First-principles data

| formula | space group | case | theory | theoretical band gap [eV] | measured |
|---|---|---|---|---|---|
| ZrW3S8 | Pmm2 | - | PBE+D3(BJ) | 0.00 | - |
| K2HF | P4/mmm | (110) biaxial strain, ε = +1% | GW (G0W0@PBE) | 6.88 | - |
| InAlN2 | I-42d | +3.6% biaxial strain in the (001) plane | MS2 | 1.27 | Al0.5In0.5N (alloy, wurtzite, P63mc): optical gap 2.56 eV (film, sputtered on sapphire, degenerate n-type 10^20-10^21 cm-3, Burstein-Moss shifted) |
| BaCuHfO4 | I4mm | at 8 GPa | PBE | 0.00 | - |
| W2MoTe2SSe3 | - | sheet | HSE06@PBE | 1.88 | - |
| ordered SnS1.25Se0.75 | P3m1 | - | HSE06 | 1.21 | SnS1.25Se0.75 (alloy, P-3m1): optical gap 1.71 eV (300 K, piezoreflectance) |
| ordered LiTa0.5Nb0.5S3 | Pmc2_1 | - | PBE | 0.60 | - |
| CuInW2O8 | C2/c | - | AM05 | 0.69 | - |
| CdZnS2 | R3m | - | PBE | 1.27 | - |
| ordered In0.5Al0.5P0.5As0.5 | P3m1 | (0001) biaxial strain, ε = -0.5% | LDA (VWN) | 1.06 | - |
| Janus SnSSe | P3m1 | - | PBE0 | 2.07 | SnSSe (alloy, P-3m1): band gap 1.59 eV (nanostructure, diffuse reflectance) |
| Li8GeO6 | P6_3cm | +4.5% strain applied along the [1-100] axis | PBE | 3.87 | - |
| Bi3AsSe6 | - | 2D sheet | PBE | 0.64 | - |
| Ru3Cu | Pmm2 | - | LDA | 0.00 | - |
| cubic SrF2 | Fm-3m | - | PBE0 | 9.82 | - |
| rutile MoO2 | P4_2/mnm | -3% strain applied along the [110] axis | LDA | 0.00 | - |
| CoCu2 | P-3m1 | - | LDA (VWN) | 0.00 | - |
| LiF | Fm-3m | - | PBE+D3 | 9.32 | band gap 13.7 eV (single crystal, optical absorption) |
| ordered W0.25Mo0.75N | C2/m | under +2.25% shear between [100] and [010] | PBE | 0.00 | - |
| rutile SnO2 | P42/mnm | - | GW (G0W0@PBE) | 2.40 | band gap 3.5 eV (approximate) |
| β-Zr2N2S | - | -3% strain applied along the [1-100] axis | r2SCAN | 0.92 | Zr2N2S (P63/mmc): optical gap 2.9 eV (film, nanostructure, 99 nm, ellipsometry) |
| rock-salt AgCl | Fm-3m | - | HSE06@PBE | 2.34 | band gap 3.3 eV (rock-salt, indirect) |
| InAl2Sb3 | P3m1 | uniaxially strained by +1.5% along [1-100], zero transverse strain | GW (G0W0@PBE) | 0.82 | - |
| Ba2AlTaO6 | Fm-3m | - | vdW-DF-C09 | 3.57 | - |